- FeCoSiO4 (#74): r²SCAN+U theoretical Eg 2.13 eV
- LiMgNiTeO6 (P1): r²SCAN+U theoretical smallest valence-to-conduction band separation at the same k-point 1.03 eV
- kesterite Cu2ZnSnSe4 (I-4): r²SCAN formation energy from the elements -0.47 eV per atom; vs observed: formation enthalpy = -391.91 kJ/mol (298 K, calorimetry from elements)
- OsO2 (P21/c): GGA-PBEsol cell volume per atom 10.4 Å^3/atom; vs observed: OsO2 (P42/mnm): volume = 10.75 Å³/atom (diffraction)
- Sc5Ga3 (P63/mcm): r²SCAN crystallographic density Dx 4.29 g/cm3, cohesive energy 4.17 eV per atom
- Pb2Ag5O6 (#162): r²SCAN net magnetization 0.00 Bohr magnetons per atom
- NiAs-type chromium(II) telluride (#194): GGA-PBE cell volume per atom 23.2 Å^3/atom; vs observed: volume = 21.31 Å³/atom (diffraction)
- AuCo2Nb (#225): r²SCAN+rVV10 theoretical Eg 0.00 eV